Simulation summary

Compound, Symmetry, System, Functional, Remark, Result, experiment
KTlO2, R-3m, "Ga substituting for Tl, 1 in 13", PBE0, -, theoretical widest gap near the Fermi level 2.914 eV; theoretical gap between filled and empty levels 2.914 eV, -
Mg2SiO4, Cmc21, "Ni substituting for Si, 1 in 6", r²SCAN+rVV10, -, theoretical widest gap near the Fermi level 3.618 eV; theoretical gap between filled and empty levels 1.318 eV, "undoped Mg2SiO4 (forsterite, Pnma): band gap 8.7 eV (300 K, normal-incidence specular reflectance)"
LiYS2, I41/amd, "neutral O interstitial, 32-atom cell", r²SCAN+rVV10, -, theoretical widest gap near the Fermi level 2.382 eV; theoretical gap between filled and empty levels 2.382 eV, -
CuC2NH2Br, -, "Te(Br) defect in a sheet, Te doping level: 16.7%", HISS, doubtful, theoretical widest gap near the Fermi level 1.204 eV, -
AlInSc2N4, No. 99, "Ca(Sc) defect (site 2 of 2), 1 in every 8 substituted", PBEsol, -, theoretical widest gap near the Fermi level 0.589 eV; theoretical gap between filled and empty levels 0.000 eV, -
HgCd5SSe5, No. 146, "Mg(Cd) defect (site 2 of 3), 1 in every 10 substituted", HSE06, -, theoretical widest gap near the Fermi level 1.454 eV; theoretical gap between filled and empty levels 1.454 eV, -
MgCO3, P321, "neutral C interstitial, 45-atom cell", LDA, doubtful, theoretical widest gap near the Fermi level 1.748 eV, -
zinc diarsenide (ZnAs2), No. 96, -, HSE06, -, theoretical widest gap near the Fermi level 1.758 eV; theoretical gap between filled and empty levels 1.758 eV, "ZnAs2 (monoclinic, P21/c): band gap 1.05 eV (exciton optical spectroscopy)"
AlIn3N4, No. 31, -, r²SCAN+D4, -, theoretical widest gap near the Fermi level 0.669 eV; theoretical gap between filled and empty levels 0.669 eV, -
Ga3AgAs2Se2, No. 115, -, mBJ, -, theoretical widest gap near the Fermi level 1.078 eV; theoretical gap between filled and empty levels 1.078 eV, -
M'-type yttrium orthotantalate, -, "Mo(Ta) defect, 1 in every 4 substituted", DD-RSH-CAM, doubtful, theoretical widest gap near the Fermi level 3.617 eV, "YTaO4 (P2/c): optical gap 5.1 eV (at an unstated temperature, from absorption and luminescence, on a powder)"
Co2AsO4Cl, P21/m, -, r²SCAN+rVV10, -, theoretical widest gap near the Fermi level 1.402 eV; theoretical gap between filled and empty levels 1.402 eV, -
chalcopyrite copper indium ditelluride, -, "Sb(Cu) defect, 1 in every 8 substituted", HSE06, -, theoretical widest gap near the Fermi level 0.736 eV; largest spin moment on one atom 0.000 μB, "undoped CuInTe2 (chalcopyrite, I-42d): band gap 0.96 eV (300 K)"
rock salt lithium iodide, -, -, HSE12s, -, theoretical widest gap near the Fermi level 5.245 eV; theoretical gap between filled and empty levels 5.245 eV, band gap 5.9 eV
Be2FrBO3F2, No. 155, -, r²SCAN+D3(BJ)-ATM, -, theoretical widest gap near the Fermi level 6.178 eV; theoretical gap between filled and empty levels 6.178 eV, -
ZnHgCd2Te4, No. 38, -, r²SCAN+D3(BJ)-ATM, -, theoretical widest gap near the Fermi level 0.747 eV; theoretical gap between filled and empty levels 0.747 eV, -